{"formula": "AuIrO2", "sg": "P63/mmc", "xc": "r²SCAN+SOC", "calculated E_g^dir [eV]": 1.572}
{"formula": "Pt2Ge2TeS", "sg": "P21", "xc": "HSE", "calculated E_g^dir [eV]": 1.120}
{"formula": "YSc2InN4", "sg": "Cmmm", "case": "+0.5% biaxial strain in the (001) plane", "xc": "TASK", "calculated E_g^dir [eV]": 1.618}
{"formula": "InAlAsSb", "sg": "Pmm2", "xc": "optB86b-vdW", "calculated E_g^dir [eV]": 0.147}
{"formula": "HfSnPtSe6", "sg": "R3", "case": "at 3 GPa", "xc": "HSE06+D3(BJ)", "calculated E_g^dir [eV]": 1.546}
{"formula": "FrCs3Br4", "sg": "Cmmm", "case": "-0.75% biaxial strain in the (010) plane", "xc": "HSE", "calculated E_g^dir [eV]": 5.357}
{"formula": "2H-WSe2", "sg": "P63/mmc", "case": "-1% uniaxial strain along [0001]", "expt.": "WSe2 (P63/mmc): smallest direct gap 1.69 eV (as the energy of the A exciton, extrapolated to 0 K, by reflectance contrast spectroscopy, on a flake 20 nm thick)", "xc": "HSE06+D3(BJ)", "calculated E_g^dir [eV]": 1.919}
{"formula": "chalcopyrite CdSnP2", "expt.": "band gap 1.17 eV", "xc": "LDA", "calculated E_g^dir [eV]": 0.367}
{"formula": "GeS2", "sg": "P63mc", "xc": "HSE06+D3(BJ)", "calculated E_g^dir [eV]": 1.710}
{"formula": "MgCrO4", "sg": "I41/amd", "xc": "HSE", "calculated E_g^dir [eV]": 3.202, "hole effective mass m_h* harmonically averaged over directions [m₀]": 3.224}
{"formula": "MgHg3Se4", "sg": "I-42m", "xc": "HSE", "calculated E_g^dir [eV]": 0.750}
{"formula": "Sr2AsI", "sg": "R-3m", "case": "-1.5% uniaxial strain along [1-100]", "xc": "DD-PBE0+SOC", "calculated E_g^dir [eV]": 2.615}
{"formula": "Al7As5Sb2", "sg": "R3m", "case": "at 3 GPa", "xc": "GGA-PBEsol", "calculated E_g^dir [eV]": 0.732}
{"formula": "Ca2Li2SeTeF2", "sg": "P4mm", "xc": "HISS", "calculated E_g^dir [eV]": 3.490, "hole effective mass m_h* harmonically averaged over directions [m₀]": 0.568, "shear modulus (VRH average) [GPa]": 28.72, "modulus of elasticity (Hill average) [GPa]": 72.41, "stiffness matrix element C11 [GPa]": 107.7, "stiffness matrix element C12 [GPa]": 17.72}
{"formula": "Na2ScSbTe4", "sg": "P2/m", "xc": "DD-r²SCANH", "calculated E_g^dir [eV]": 1.718}
{"formula": "Cd2PbS2Te", "sg": "I-4m2", "xc": "DD-PBE0", "calculated E_g^dir [eV]": 1.870}
{"formula": "Al3AsSb2", "sg": "P3m1", "xc": "MS-PBEl", "calculated E_g^dir [eV]": 0.839}
{"formula": "HfSSe", "sg": "C2/m", "xc": "r²SCAN+SOC", "calculated E_g^dir [eV]": 0.913}
{"formula": "palmierite-type Ba3Nb2O8", "sg": "R-3m", "case": "-2% biaxial strain in the (10-10) plane", "xc": "DSH", "calculated E_g^dir [eV]": 7.735}
{"formula": "InGa2P3", "sg": "Cmc21", "case": "+2.4% biaxial strain in the (100) plane, other dimensions held", "xc": "LDA", "calculated E_g^dir [eV]": 0.587}
{"formula": "Rb2CdGeSe4", "sg": "I-42m", "case": "on the lattice of K2CdGeSe4", "xc": "B1WC", "calculated E_g^dir [eV]": 2.997}
{"formula": "ZnWO4", "sg": "C2/c", "xc": "B1WC", "calculated E_g^dir [eV]": 4.643}
{"formula": "monoclinic NiP2", "sg": "C2/c", "case": "+3% biaxial strain in the (010) plane, other dimensions held", "expt.": "unstrained NiP2 (C2/c): optical gap 0.73 eV (300 K, direct)", "xc": "HSE", "remark": "doubtful: the k-points may have missed a band edge, or a crossing of bands", "calculated E_g^dir [eV]": 1.457}
{"formula": "ZnSiP2", "sg": "Pna21", "expt.": "ZnSiP2 (I-42d): smallest direct gap 3.03 eV (80 K, thermoreflection)", "xc": "sX-LDA", "calculated E_g^dir [eV]": 1.896}